Computed values

PBEsol run on LiBaBiICl5 (space group P1) finished: mean atomic volume = 31 A^3/atom
BLYP run on ZrRh (space group Cmcm) finished: mean atomic volume = 19 A^3/atom [expt.: ZrRh (Pm-3m): volume = 17.89 Å³/atom (diffraction)]
r2SCAN run on Pt₂LaGe (space group Pnma) finished: mean atomic volume = 20 A^3/atom
PBEsol run on Co₃IrNb₂ (space group P6₃/mmc) finished: mean atomic volume = 13 A^3/atom
PET-OMAD-S+D3(BJ) (machine-learned potential) run on In3GaTeSeS2 (space group Pm) (remark: doubtful: it relaxed to a cell whose proportions differ from the given one's by over 8%) finished: mean atomic volume = 23 A^3/atom
PET-OMat-S (machine-learned potential) run on Ga2S2Te (space group I41md) finished: mean atomic volume = 27 A^3/atom
MACE-MPA-0 (machine-learned potential) run on CrTa₂ (space group I4/mmm) finished: mean atomic volume = 16 A^3/atom
r2SCAN run on Zn₃Ti₉CN₂ (space group P3̄m1) finished: mean atomic volume = 14 A^3/atom
rVV10 run on Ti₂Zr₃S₁₀ (space group C2/m) finished: mean atomic volume = 22 A^3/atom
HSE06 run on LaScPtNiZn4 (space group Amm2) finished: mean atomic volume = 18 A^3/atom
PBEsol run on Pd₁₂NbZrSb₂ (space group I4/mmm) finished: mean atomic volume = 16 A^3/atom
rVV10 run on SnGeTe₂ (space group Pmc2₁) finished: mean atomic volume = 32 A^3/atom
HSE06 run on Zn4SSe2Te (space group Amm2) finished: mean atomic volume = 24 A^3/atom
r2SCAN run on Mn2Co4PbSb (space group P4/mmm) finished: mean atomic volume = 14 A^3/atom
LDA run on BaO (space group F4̄3m) finished: mean atomic volume = 24 A^3/atom
r2SCAN run on SrAu2SnSe2S2 (space group C2) (remark: doubtful: it relaxed to a cell whose proportions differ from the given one's by over 8%) finished: mean atomic volume = 28 A^3/atom